Calculations on scheelite-type KO4I with PBE yield a volume per atom of 18.6 A^3/atom. As measured, KO4I (I41/a) has a volume of 17.49 Å³/atom (diffraction).